DFT-r2SCAN run on NbRh2Hg [I4/mmm], -1% biaxial strain in the (001) plane finished: strain normal to the (001) plane = 1.246 %
PET-MAD-S 1.6 (machine-learned potential) run on orthorhombic ZrTiC [Pmmn, #59] finished: volume = 15.3 Å³/atom
PBE0-1/3 run on monoclinic ZrS2Br2 [C2/m, #12] finished: theoretical smallest direct gap = 3.721 eV
DFT-PBEsol run on hexagonal NiSnO2 [P6_3/mmc, #194] (remark: not the ground state; doubtful) finished: shear modulus (Hill average) = 46.22 GPa, Young's modulus (Hill average) = 125.9 GPa, elastic constant C11 = 212.7 GPa, elastic constant C12 = 136.5 GPa, elastic constant C13 = 88.38 GPa, elastic constant C33 = 321.9 GPa
optB88-vdW run on In2Te [Cmcm], -2% biaxial strain in the (100) plane finished: density of states within about 0.2 eV of the Fermi level = 0.395 states/eV per atom
mBEEF run on tetragonal Mg6SiAl [P4/mmm, #123] finished: volume = 19.5 Å³/atom
DFT-PBEsol run on monoclinic Tl2BaSn2Te4 [C2/m, #12], uniaxial strain ε = -3% along [010] (remark: doubtful) finished: mean electronic relative permittivity = 18.08, long-wavelength refractive index (mean over directions) = 4.252
DFT-PBEsol run on AlSb [F-43m], -0.75% biaxial strain in the (110) plane (remark: without LO-TO splitting) finished: highest zone-center phonon frequency = 317 cm-1; vs experiment: unstrained AlSb (F-43m): highest zone-centre phonon 319 cm⁻¹ (infrared reststrahlen reflectivity)